Calculated properties

Formula; Space group; Case; experiment; Functional; Volume [A^3/atom]
TiIrRh; P2/m; 1 + 1 superlattice; -; PBEsol; 14.2
MoP; P63/mmc; -; MoP (P-6m2): volume = 14.35 Å³/atom (diffraction); HSEsol; 13.9
Ni₃Sn; Pmmn; -; Ni3Sn (Fm-3m): volume = 13.37 Å³/atom (diffraction); r2SCAN; 12.6
Pd₆SeS; C2/m; superlattice with 2/2 periodicity; -; HISS; 16.1
PtMn₂Ni₂; P4/m; superlattice with 1/1 periodicity; -; MS-B86bl; 12.8
LuScH₂Br₄; P3̄m1; superlattice with 2/2 periodicity; -; PET-OMAD-S+D3(BJ) (machine-learned potential); 18.5
CaCoAuSi₂; I4̄m2; -; -; r2SCAN; 16.9
In₄HgSeTeS; Pm; superlattice with 2/2 periodicity; -; r2SCAN; 26.7
Nb₂Ru₄TiAl; P4/mmm; superlattice with 1/1 periodicity; -; PBEsol; 14.6
α-cristobalite GeO₂; -; -; GeO2 (P42/mnm): volume = 9.23 Å³/atom (diffraction); r2SCAN; 14.7
BaNiS₃; P6₃/mmc; -; -; HSE06; 21.7
YPt₂B₂C; I4/mmm; -; -; HSE06; 12.7